Simulation summary

crystal; symmetry; system; observed; method; remark; ΔEf [eV per atom]
CdHgZn6Se8; Cm; -; -; DFT-PBE; -; -0.6
TiMoTe4; Pmn21; sheet, 1 layer; -; PET-MAD-S 1.6 (machine-learned potential); doubtful: it includes the strain energy of another functional's geometry; -0.4
LaSi2TaO8; I-4m2; -; -; SevenNet-l3i5 (machine-learned potential); -; -2.8
PtSeTe; P3m1; -; -; DFT-PBE; doubtful: it includes the strain energy of another functional's geometry; -0.3
monoclinic Sr₂RuPbO₆; No. 12; -; -; MACE-MPA-0 (machine-learned potential); -; -1.9
Bi2Sb2SeTe5; Pm; sheet, 1 layer; -; PET-OMat-S+D3(BJ) (machine-learned potential); -; -0.1
orthorhombic Ti₂ZrNbO₈; No. 21; -; -; DFT-r2SCAN; doubtful: it includes the strain energy of another functional's geometry; -3.2
geikielite (magnesium titanate); -; -; formation enthalpy -3.26 eV/atom (298 K, Kubaschewski's thermochemical tables); DFT (LDA); doubtful: it includes the strain energy of another functional's geometry; -3.3